How well do first-principles methods describe KWO(P2O7) (P21/c)?

Volume. Calculations give 14.45 Å³/atom with r2SCAN+U. Measurements give 14.34 Å³/atom (293 K, diffraction).